DFT results

PET-OMat-S (machine-learned potential) gives SiGe (P-6m2) (+2.4% shear strain between [0001] and [11-20]) (remark: without LO-TO splitting) a highest-frequency Γ mode without LO–TO splitting of 448 1/cm. Measurements on Si0.5Ge0.5 (diamond-type random alloy, Fd-3m) find a highest zone-centre phonon of 490 cm⁻¹ (film, 300 K, Raman scattering).